Calculated properties

Formula	Space group	System	Theory	Result	measured
Ba3GeAlSn2	#44	uniaxial strain ∥ [100]: -1.5%	r2SCAN	lattice parameter along the a axis 4.512 Å; lattice parameter b 5.253 Å; cell parameter along the c axis 20.54 Å; density 5.110 g cm⁻³; average distance from each atom to its closest neighbor 3.042 Å; shortest bond length from Al to its first coordination sphere 2.505 Å	-
MnHg3Se4	P-43m	+0.5% biaxial strain in the (111) plane	PBEsol	lattice parameter along the a axis 6.054 Å; density 7.281 g cm⁻³; average distance from each atom to its closest neighbor 2.560 Å; shortest bond length from Mn to its first coordination sphere 2.494 Å; longest Mn bond length in the first coordination shell 2.498 Å; perpendicular strain ε⊥ along the (111) normal -0.489 %	-
CO2	R-3c	at 1 GPa	HSE06+D3	lattice parameter along the a axis 9.741 Å; cell parameter along the c axis 12.02 Å; density 1.775 g cm⁻³; average distance from each atom to its closest neighbor 1.161 Å	CO2 (solid, Pa-3) at ambient pressure: density 1.53 g/cm³
NaAlSe2	#122	uniaxial strain ∥ [110]: +1.6%	HSE06	lattice parameter along the a axis 6.603 Å; cell parameter along the c axis 9.698 Å; density 3.267 g cm⁻³; average distance from each atom to its closest neighbor 2.519 Å; shortest bond length from Na to its first coordination sphere 2.905 Å; longest Na bond length in the first coordination shell 2.915 Å	-
In5BP6	#12	at 20 GPa	PBEsol	lattice parameter along the a axis 18.40 Å; lattice parameter b 3.554 Å; cell parameter along the c axis 6.240 Å; density 6.680 g cm⁻³; average distance from each atom to its closest neighbor 2.340 Å; shortest bond length from In to its first coordination sphere 2.506 Å	-
Al3P2As	#12	ordered Immm structure	r2SCAN	lattice parameter along the a axis 6.241 Å; lattice parameter b 10.92 Å; cell parameter along the c axis 3.583 Å; density 3.606 g cm⁻³; average distance from each atom to its closest neighbor 2.507 Å	-
cubic Heusler Mn3Ga	-	at 6 GPa	PBEsol	lattice parameter along the a axis 5.665 Å; density 8.568 g cm⁻³; average distance from each atom to its closest neighbor 2.453 Å; shortest bond length from Ga to its first coordination sphere 2.453 Å; longest Ga bond length in the first coordination shell 2.453 Å; volumetric change -3.078 %	Mn3Ga (D0_3, Fm-3m): a = 5.91 Å (cubic, out-of-plane parameter, film on V (001)); Mn3Ga (tetragonal, I4/mmm) at ambient pressure: density 7184 kg/m³ (300 K, from X-ray cell)
scheelite-type LuVO4	#88	(001) in-plane biaxial strain of -0.8%	HSE06	lattice parameter along the a axis 4.942 Å; cell parameter along the c axis 11.16 Å; density 7.066 g cm⁻³; average distance from each atom to its closest neighbor 1.809 Å; shortest bond length from Lu to its first coordination sphere 2.300 Å; longest Lu bond length in the first coordination shell 2.364 Å	LuVO4 (zircon-type, I41/amd): density 6.266 g/cm³ (single crystal, 296 K, X-ray density, single-crystal X-ray diffraction)
Na2AlH5	#123	(110) in-plane biaxial strain of +1.2%	HSE06	lattice parameter along the a axis 5.353 Å; cell parameter along the c axis 3.435 Å; density 1.316 g cm⁻³; average distance from each atom to its closest neighbor 1.932 Å; shortest bond length from H to its first coordination sphere 1.718 Å; longest H bond length in the first coordination shell 1.736 Å	-
AuZnGa2	Cmcm	-	r2SCAN	lattice parameter along the a axis 3.925 Å; lattice parameter b 8.928 Å; cell parameter along the c axis 7.936 Å; density 9.597 g cm⁻³; average distance from each atom to its closest neighbor 2.537 Å	-
MgMoN2	#194	(0001) in-plane biaxial strain of +3%	PBEsol	lattice parameter along the a axis 2.986 Å; cell parameter along the c axis 10.40 Å; density 6.130 g cm⁻³; average distance from each atom to its closest neighbor 2.150 Å; shortest bond length from Mo to its first coordination sphere 2.140 Å; longest Mo bond length in the first coordination shell 2.140 Å	unstrained MgMoN2 (P63/mmc): a = 2.911, c = 10.55 Å (powder XRD)
ε-Bi2O3	Pccn	+1% uniaxial strain along [100]	r2SCAN	lattice parameter along the a axis 5.135 Å; lattice parameter b 12.68 Å; cell parameter along the c axis 5.595 Å; density 8.498 g cm⁻³; average distance from each atom to its closest neighbor 2.118 Å; shortest bond length from Bi to its first coordination sphere 2.100 Å	Bi2O3 (Pccn): a = 4.955, b = 12.73, c = 5.585 Å (293 K, diffraction, on the paper's own axes); unstrained Bi2O3 (α (bismite), P21/c): density 9.371 g/cm³ (X-ray)